Computed values

With r2SCAN, we obtain for Ti2Nb3VN6 in No. 8 (remark: doubtful: it includes the strain energy of another functional's geometry) an E_form of -1.43 eV atom⁻¹.

With WC, we obtain for Ag3Au3Sn2 in Pm (remark: doubtful: it includes the strain energy of another functional's geometry) an E_form of -0.10 eV atom⁻¹.

When TeO2 (P43212) is measured, the formation enthalpy is -322.7 kJ/mol. With PBE, we obtain for paratellurite (tellurium(IV) oxide) an E_form of -0.77 eV atom⁻¹.

Experiment gives Si3N4 (P63/m) a formation enthalpy of -828 kJ/mol (powder, 298.15 K, fluorine combustion calorimetry). Calculations on β-trisilicon tetranitride in No. 176 with rVV10 (remark: doubtful: it includes the strain energy of another functional's geometry) yield an E_form of -1.14 eV atom⁻¹.

With PBE, we obtain for HfTaSi in No. 62 (remark: doubtful: it includes the strain energy of another functional's geometry) an E_form of -0.68 eV atom⁻¹.

With MACE-MPA-0 (machine-learned potential), we obtain for NbAg in No. 221 an E_form of 0.54 eV atom⁻¹.

Calculations on RuWCN in No. 31 with LDA yield an E_form of -0.08 eV atom⁻¹.

With PBEsol, we obtain for ScGa2AlO6 in No. 146 an E_form of -2.64 eV atom⁻¹.

With PET-OMAD-S (machine-learned potential), we obtain for YMo4N5 in P4/mmm an E_form of -0.20 eV atom⁻¹.

With PBE, we obtain for ErMn4Al8 in No. 139 an E_form of -0.35 eV atom⁻¹.

Calculations on InAl4PN6 in No. 156 with PET-OMat-S (machine-learned potential) yield an E_form of -0.73 eV atom⁻¹.

Calculations on SnPb2SeTe2 in No. 164 with PBEsol yield an E_form of -0.39 eV atom⁻¹.

Calculations on MnCoSn in No. 194 with LDA yield an E_form of 0.12 eV atom⁻¹.

Calculations on Ti2GaAl in Pmmm with PBE yield an E_form of -0.43 eV atom⁻¹.

Calculations on La2FeAlO6 in No. 12 with r2SCAN (remark: doubtful: it includes the strain energy of another functional's geometry) yield an E_form of -3.23 eV atom⁻¹.

Calculations on CaAgPO4 in No. 63 with RPBE (remark: doubtful: it includes the strain energy of another functional's geometry) yield an E_form of -1.96 eV atom⁻¹.